Calculated properties

## LaMn2Si2 (I4/mmm)
r²SCAN results
density of states within about 0.2 eV of the Fermi energy: 0.610 states/eV per atom
near-EF spin polarization: -41.61 %
largest local spin magnetic moment μ_spin: 2.349 μ_B
experimental value: ordered moment = 2.4 μB (for Mn, roughly, the total moment in a canted structure, at 2 K, by neutron diffraction)